Simulation summary

compound, symmetry, system, theory, formation enthalpy [eV atom⁻¹], lab value
Ni2MnIn, Fm-3m, -, vdW-DF3-opt2, -0.08, "formation enthalpy = -0.254 eV per atom (give or take 0.021, by direct reaction calorimetry)"
BiP2S7Tl2, C2/c, -, rVV10, -0.40, -
C14 Os2Sc, -, on the r2SCAN structure, RPA, -0.33, -
argutite (GeO2), -, -, vdW-DF2, -1.61, "formation enthalpy = -580.1 kJ/mol, or -2.004 eV/atom (298.15 K)"
C54 Si2Ti, -, -, "PET-MAD (a learned potential that was trained on r²SCAN), at its own relaxed structure and not DFT's", -0.53, formation enthalpy = -42.9 kcal/mol (orthorhombic)
A15 GaV3, Pm-3n, -, HSE06+D3, -0.43, -
Fe3P, I-4, -, RPBE, -0.32, "formation enthalpy = -164 kJ/mol (tetragonal, 298 K)"
ZrS3, P21/m, -, revPBE+D3, -1.33, "formation enthalpy = -1.606 eV/atom (powder, assessed value from Chemical Thermodynamics of Zirconium)"
Ba3ClO10P3, Pca2_1, -, rVV10, -2.81, -
Ga3Nb5, I4/mcm, -, PBE+D3, -0.36, "formation enthalpy = -212 kJ/mol (give or take 0.018, by direct synthesis calorimetry)"
delta-NNb, -, -, HSE06+D3, -1.16, NNb (phase not stated): formation enthalpy = -237.42 kJ/mol (298 K)
tetragonal H2O4PRb, -, -, RPBE, -1.69, formation enthalpy = -1569.7 kJ/mol (298 K)
rocksalt CoO, Fm-3m, -, r²SCAN+rVV10, -1.11, "formation enthalpy = -237.9 kJ/mol, or -1.233 eV/atom"
Bi6Cu3S10I, Pnma, -, revPBE+D3, -0.38, -
Cl3CsIn, I4/m, -, DFT (r2SCAN), -1.73, -
calcium ferrite-type In2O4Sr, -, -, HSEsol, -2.11, -
O6Os2Rb, Fd-3m, -, DFT-PBEsol, -1.28, -
rutile-type H2Mg, -, -, hybrid DFT (HSE06), -0.22, "formation enthalpy = -74 kJ/mol (from hydrogen-saturated metal and H2 gas, van't Hoff plot)"
half-Heusler HoNiSb, -, -, BLYP, -0.87, -
monoclinic CaO5Si2, -, -, hybrid DFT (HSE06), -2.97, CaO5Si2 (P-1): formation enthalpy = -2483 kJ/mol (by high-temperature oxide melt calorimetry)
EuK2Se5Si, P2_1/c, -, revPBE+D3, -1.14, -
chalcopyrite CuGaSe2, I-42d, -, optB86b-vdW, -0.45, formation enthalpy = -316.6 kJ/mol
PdTe2, P-3m1, -, optB88-vdW, -0.32, "formation enthalpy = -75.75 kJ/mol (298.15 K, solution calorimetry)"
cubic Laves phase Ir2Lu, -, -, HSEsol, -0.86, -